1. Ba$_{2}$MgS$_{2}$I$_{2}$ (No. 139): HSE06 hybrid DFT computed minimum vertical band gap 3.612 eV
2. SrSnSe2 (R-3m): GGA-PBEsol computed minimum vertical band gap 0.950 eV
3. GaAl$_{2}$P$_{3}$ (No. 21): GGA-PBEsol computed minimum vertical band gap 1.494 eV
4. Sc$_{2}$In$_{2}$AlN$_{5}$ (No. 166), at 4.5 GPa: PBE0 computed minimum vertical band gap 3.839 eV
5. Cd$_{2}$SnZn$_{2}$Te$_{5}$ (No. 44): DSH computed minimum vertical band gap 1.976 eV
6. CsK$_{4}$CuO$_{2}$Se (No. 123), -1.5% uniaxial strain along [001]: HSE06 hybrid DFT computed minimum vertical band gap 2.627 eV
7. Ti$_{2}$S$_{3}$Se (No. 12), on the lattice of Zr2S3Se: GW (G0W0 from PBEsol) computed minimum vertical band gap 1.401 eV
8. polar orthorhombic zirconium dioxide: DD-r²SCANH computed minimum vertical band gap 6.308 eV [experiment: ZrO2 (monoclinic, P21/c): smallest direct gap = 5.3 eV (electron energy loss spectroscopy)]